DFT results

Formula, Symmetry, System, Method, Remark, Result, experiment
Ag2MgCa3, No. 123, "neutral missing calcium atom (8-fold site), periodic cell with 24 atoms", DFT (LDA), -, density of states within about 0.4 eV of the Fermi level 0.720 states/eV per atom, -
HgSn2PbTe4, No. 10, "indium on the tin site (site 2 of 2), 25% In doping", optPBE-vdW, -, density of states within about 0.4 eV of the Fermi level 0.402 states/eV per atom, -
AlPt2TiSr, No. 119, -, r2SCAN+D3(BJ), -, density of states within about 0.4 eV of the Fermi level 0.854 states/eV per atom, -
ScPdCuSn, F-43m, -, rev-vdW-DF2, -, density of states within about 0.4 eV of the Fermi level 0.376 states/eV per atom, -
Cr3Si-type AlNb3, -, "lutetium on the niobium site, 16.7% Lu doping", DFT-HSE06, -, density of states within about 0.4 eV of the Fermi level 0.821 states/eV per atom, -
In3As2Sb, No. 164, "neutral interstitial antimony, periodic cell with 24 atoms", PBEsol+D3(BJ), -, density of states within about 0.4 eV of the Fermi level 0.346 states/eV per atom, -
Hf7C2N5, No. 139, "titanium on the hafnium site (site 3 of 4), 7.14% Ti doping", r2SCAN+SOC, doubtful, density of states within about 0.4 eV of the Fermi level 0.244 states/eV per atom, -
NbS2, No. 187, -, DFT (LDA), -, density of states within about 0.4 eV of the Fermi level 0.724 states/eV per atom, -
Sn6V6Gd, No. 191, -, DFT-PBEsol, -, density of states within about 0.4 eV of the Fermi level 0.658 states/eV per atom; spin polarisation near the Fermi level -5.82 %; largest spin moment on one atom 7.043 μB, -
MoTa5N6, No. 157, "arsenic on the nitrogen site (next to 5 Ta), substitution level 1/18", HISS, -, density of states within about 0.4 eV of the Fermi level 0.194 states/eV per atom, -
Ti3NbN, Pm-3m, -, HISS, -, density of states within about 0.4 eV of the Fermi level 0.419 states/eV per atom, -
Hf2N, No. 58, "neutral interstitial hydrogen atom, periodic cell with 24 atoms", DFT-PBEsol, -, density of states within about 0.4 eV of the Fermi level 0.415 states/eV per atom, -
Al4CoIr2La, No. 166, "neutral missing aluminum atom (4-fold site), periodic cell with 32 atoms", BEEF-vdW, -, density of states within about 0.4 eV of the Fermi level 0.550 states/eV per atom, -
TaNi3, Pm-3n, "Ti substituting for Ta, 1 in 8", HSEsol, -, density of states within about 0.4 eV of the Fermi level 0.546 states/eV per atom, -
Mo8WTa3, No. 1, "neutral missing molybdenum atom (site 7 of 8), periodic cell with 24 atoms", DFT-r2SCAN, -, density of states within about 0.4 eV of the Fermi level 0.621 states/eV per atom, -
Fe3GeTe2, No. 194, -, r2SCAN+D3(BJ), -, density of states within about 0.4 eV of the Fermi level 0.498 states/eV per atom; spin polarisation near the Fermi level -3.13 %; largest spin moment on one atom 2.822 μB, "ordered moment = 1.625 μB (for Fe, saturation moment per Fe at 0 K)"